{"formula": "Mg4AgBi2Sb3", "sg": "Pm, No. 6", "xc": "PET-OMAD-S (machine-learned potential)", "atomic volume [Å³ per atom]": 28}
{"formula": "Ba2BiTaO6", "sg": "P4/mmm, No. 123", "xc": "PET-OMat-S (machine-learned potential)", "atomic volume [Å³ per atom]": 16}
{"formula": "LiAg2", "sg": "P2/m, No. 10", "xc": "SevenNet-l3i5 (machine-learned potential)", "atomic volume [Å³ per atom]": 17}
{"formula": "LuBa2Cu3O6", "sg": "P4/mmm", "case": "+1.6% uniaxial strain along [001]", "xc": "PET-OMat-S (machine-learned potential)", "total energy per atom referenced to zero strain [meV/atom]": 1.118, "uniaxial stress (tension positive) [GPa]": 1.504}
{"formula": "Pb3Ge13", "sg": "P3m1", "case": "at 1 GPa", "xc": "GGA-PBE", "a [Å]": 4.199, "cell parameter along the c axis [Å]": 28.01, "theoretical density [g cm⁻³]": 6.081, "nearest-neighbor distance averaged over all atoms [Å]": 2.535, "minimum first-shell coordination distance d_min of Ge [Å]": 2.462, "longest Ge–X distance (X = first-shell neighbor) [Å]": 2.782}
{"formula": "Bi2O2Se", "sg": "I4/mmm, No. 139", "xc": "r²SCAN", "atomic volume [Å³ per atom]": 19, "experimental value": "volume = 18.49 Å³/atom (diffraction)"}
{"formula": "TaCoAl", "sg": "Cmmm, No. 65", "xc": "MACE-MPA-0 (machine-learned potential)", "E_f [eV/atom]": -0.2}
{"formula": "Li4VH4", "sg": "I4/m", "xc": "GGA-PBEsol", "remark": "not the ground state", "E_f [eV/atom]": -0.2}
{"formula": "alpha-Sn", "sg": "Fd-3m", "xc": "GGA-PBEsol", "remark": "without LO-TO splitting", "top zone-centre optical mode [cm^-1]": 183, "experimental value": "Sn (alpha (diamond cubic), Fd-3m): highest zone-centre phonon = 196.7 cm⁻¹ (film, 300 K, Raman mapping)"}
{"formula": "In", "sg": "R-3m", "xc": "GGA-PBE", "theoretical density [g cm⁻³]": 6.906, "nearest-neighbor distance averaged over all atoms [Å]": 3.365, "a [Å]": 3.412, "cell parameter along the c axis [Å]": 24.65, "minimum distance from In to any other atom [Å]": 3.356, "experimental value": "In (A6, I4/mmm): density = 7.31 g/cm³ (298 K)"}
{"formula": "VZr2Se6", "sg": "P-3m1", "xc": "rev-vdW-DF2", "E_f [eV/atom]": -1.1}
{"formula": "Sn2GeSiO8", "sg": "P3, No. 143", "xc": "PBE+D3", "calculated band gap [eV]": 2.7}
{"formula": "VTaNbC3", "sg": "I4mm, No. 107", "xc": "LDA", "a [Å]": 3.062, "cell parameter along the c axis [Å]": 12.99, "theoretical density [g cm⁻³]": 9.836, "nearest-neighbor distance averaged over all atoms [Å]": 2.112}
{"formula": "SnC", "sg": "P63mc, No. 186", "case": "uniaxially strained by -1.5% along [1-100]", "xc": "WC", "electron effective mass m* [m₀]": 0.09}
{"formula": "Ga4NAs3", "sg": "Cmmm, No. 65", "xc": "MACE-MPA-0 (machine-learned potential)", "atomic volume [Å³ per atom]": 17}
{"formula": "TiPt2NiSi4", "sg": "Pm, No. 6", "xc": "MACE-MPA-0 (machine-learned potential)", "E_f [eV/atom]": -0.6}